Formula	Space group	Method	Result	observed
Sc2In2N	R-3m	RPA on RPBE's orbitals, for r2SCAN+rVV10's lowest face	E_surf (RPA) 0.86 J/m²	-
Sr₆CaHf(BO₃)₆	R3̄, no. 148	DFT (r2SCAN)	calculated density 4.48 g/cm³; energy above the convex hull of competing phases -4 meV/atom; cohesive energy Ec 6.50 eV per atom	-
(111)-oriented Ca₆ZrO₈ surface	Fm3̄m, no. 225	DFT (r2SCAN)	surface energy per unit area 1.58 J/m²	-
HoRhO3	Pnma	DFT (r2SCAN)	volume 11.2 A^3/atom	-
BaIn₂P₂	P2₁/m, no. 11	r2SCAN+rVV10	volume 27.2 A^3/atom	volume = 26.92 Å³/atom (90 K, diffraction)
L21 CuAuZn₂	-	DFT (r2SCAN)	calculated density 11.49 g/cm³; energy above the convex hull of competing phases 15 meV/atom; cohesive energy Ec 2.72 eV per atom; density of states at the Fermi energy 0.23 per eV per atom	-
LaInS₃	Pnma, no. 62	a fit to the RPA's screening (on r2SCAN's bands)	range-separation parameter μ 1.31 Å⁻¹	-
La₂Ni₂Zn	Immm, no. 71	DFT (r2SCAN)	volume 20.3 A^3/atom	-
LaNi2As2	P4/nmm	DFT (r2SCAN)	bulk modulus B0 124 GPa	-
Zn₇Au(O₂)₈	P1̄, no. 2	DFT (r2SCAN)	volume 10.1 A^3/atom	-
Zr5Ir3	P63/mcm	DFT (r2SCAN)	mean E_vac for a set of vacancies 1.38 eV	-
NbPt3	Pmmn	r2SCAN+rVV10	volume 15.5 A^3/atom	NbPt3 (P21/m): volume = 15.35 Å³/atom (diffraction)
TbSeBr	Pmmn	rev-vdW-DF2	E_form -1.91 eV per atom	-
La₂Rh₂Zn₁₅	R3̄m, no. 166	DFT (r2SCAN)	E_form -0.36 eV per atom	-
WPd₃	Pmmm, no. 47	DFT (r2SCAN)	calculated density 14.04 g/cm³; cohesive energy Ec 5.09 eV per atom; density of states at the Fermi energy 0.689 per eV per atom	-
BaYCl₅	C2/c, no. 15	DFT (r2SCAN)	shear elastic modulus 16 GPa; Young modulus 42 GPa	-